Q: What does PBE give for Mn6AlGaC2 (space group Fm-3m) (under uniaxial strain of +0.8% in the [111] direction) (remark: doubtful)?
A: The density of states within about 0.2 eV of the Fermi energy is 0.724 states/eV per atom.

Task: estimate the r²SCAN result for Ga3AlPAs3 (space group Cm) (+1.6% biaxial strain in the (010) plane).
Answer: reciprocal of the direction-averaged inverse hole effective mass 0.177 m0, energy relative to the unstrained structure 5.703 meV per atom and mean biaxial stress (tension positive) 2.603 GPa

Q: What does GFN1-xTB (tight binding) give for SnSi7 (space group Cm) (under uniaxial strain of +1.5% in the [100] direction)?
A: The mean atomic volume is 23 Å³ per atom.

Task: estimate the PBEsol result for Y2Sc2InN5 (space group R3m) (+0.5% biaxial strain in the (0001) plane).
Answer: strain perpendicular to the (0001) plane -0.270 %

Q: What does PET-OMat-S (machine-learned potential) give for TiTaRu2 (space group P2/m)?
A: The G_Hill is 45.85 GPa, the VRH Young's modulus is 128.0 GPa, the isotropic Poisson ratio (VRH) is 0.396, the polycrystalline longitudinal elastic wave velocity v_l is 4.857 km s⁻¹, the transverse sound velocity v_t of the polycrystalline aggregate is 2.017 km s⁻¹ and the θ_D from elastic constants is 270.3 K.

Task: estimate the LDA result for In5AlSb6 (space group P-4m2) (at 6 GPa).
Answer: electron band mass 0.03 m0

Task: estimate the PBEsol result for Nb2AsP (space group Pc) (-1.5% biaxial strain in the (001) plane).
Answer: calculated band gap 0.0 eV

Task: estimate the MACE-MPA-0 (machine-learned potential) result for TaNiAl2 (space group I-4m2) (-1.5% uniaxial strain along [001]).
Answer: energy relative to the unstrained structure 1.225 meV per atom and uniaxial stress (tension positive) -1.741 GPa

Task: estimate the HSE06@PBE result for NaLiBi2O6 (space group R3).
Answer: calculated band gap 1.4 eV

Q: What does PBE give for Hf3V2Ga6 (space group Pmmn)?
A: The total magnetic moment per atom is 0.0 μB/atom.

Task: estimate the SevenNet-0 (machine-learned potential) result for MnPO4 (space group Cmcm) (-1% biaxial strain in the (001) plane).
Answer: mean atomic volume 11 Å³ per atom

As measured, unstrained CuTlSe2 (I-42d) has a volume of 24.81 Å³/atom (diffraction).
Task: estimate the PBEsol result for CuTlSe2 (space group I-42d) (-1.5% biaxial strain in the (110) plane).
Answer: mean atomic volume 25 Å³ per atom

Q: What does PBEsol give for HfTi3O8 (space group Cm) (biaxial ε_∥ = -1%, (100) plane)?
A: The distance from titanium to the furthest atom in its first coordination sphere is 2.292 angstrom and the strain perpendicular to the (100) plane is 1.230 %.

Q: What does rev-vdW-DF2 give for SnGe4STe4 (space group R3m) (-1.5% biaxial strain in the (11-20) plane)?
A: The energy relative to the unstrained structure is 3.431 meV per atom and the mean biaxial stress (tension positive) is -1.330 GPa.

Task: estimate the SevenNet-l3i5 (machine-learned potential) result for PbHgTe2 (space group P3m1).
Answer: mean atomic volume 42 Å³ per atom

Task: estimate the GW (G0W0 from PBE) result for SnGeO4 (space group Cmmm) (biaxial ε_∥ = +1%, (001) plane).
Answer: calculated minimum direct energy gap 2.502 eV